Experiment gives Ga2O3 (R-3c) an electronic permittivity of 3.69 (α, corundum). When gallia (Ga2O3) (R-3c, rhombohedral) is calculated with r2SCAN (remark: a coarse k-mesh leaves it low), the high-frequency dielectric constant is 4.0.
We ran r2SCAN on magnesium germanium phosphide (MgGeP2) (I-42d, tetragonal) (remark: a coarse k-mesh leaves it low) and found that its high-frequency dielectric constant is 8.0.
Experiment gives MgO (Fm-3m) an electronic permittivity of 2.95 (rocksalt, single crystal, 295 K, infrared reflectance). When magnesia (MgO) (Fm-3m, cubic) is calculated with r2SCAN (remark: a coarse k-mesh leaves it low), the high-frequency dielectric constant is 3.0.
Experiment gives GaAs (F-43m) an electronic permittivity of 10.9 (cubic). When GaAs (F-43m) is calculated with r2SCAN (remark: a coarse k-mesh leaves it low), the high-frequency dielectric constant is 10.8.
In experiments on CdS (F-43m), the electronic permittivity is 5.27 (zincblende). We ran r2SCAN on cadmium(II) sulfide (CdS) (F-43m, cubic) (remark: a coarse k-mesh leaves it low) and found that its high-frequency dielectric constant is 5.4.
Experimentally, PbTe (Fm-3m) has an electronic permittivity of 32.8. When lead(II) telluride (PbTe) (Fm-3m, cubic) is calculated with r2SCAN (remark: a coarse k-mesh leaves it low), the high-frequency dielectric constant is 20.6.
In experiments on Te (trigonal, P3121), the electronic permittivity is 22.9 (in the basal plane). We ran r2SCAN on Te (P3121) (remark: a coarse k-mesh leaves it low) and found that its high-frequency dielectric constant is 25.8.
Experimentally, Si (diamond, Fd-3m) has an electronic permittivity of 12. When silicon (Si) (Fd-3m, cubic) is calculated with r2SCAN (remark: a coarse k-mesh leaves it low), the high-frequency dielectric constant is 11.4.
Experiment gives InSb (F-43m) an electronic permittivity of 15.68 (cubic). When indium(III) antimonide (InSb) (F-43m, cubic) is calculated with HSE06 (remark: a coarse k-mesh leaves it low), the high-frequency dielectric constant is 11.9.
Experimentally, LaAlO3 (R-3c) has an electronic permittivity of 4.51 (perovskite, single crystal, FTIR reflectivity with factorized TO-LO fit). We ran r2SCAN on LaAlO3 (R-3c) (remark: a coarse k-mesh leaves it low) and found that its high-frequency dielectric constant is 4.4.
In experiments on CuInTe2 (I-42d), the electronic permittivity is 9.3. When copper indium telluride (CuInTe2) (I-42d, tetragonal) is calculated with r2SCAN (remark: a coarse k-mesh leaves it low), the high-frequency dielectric constant is 10.6.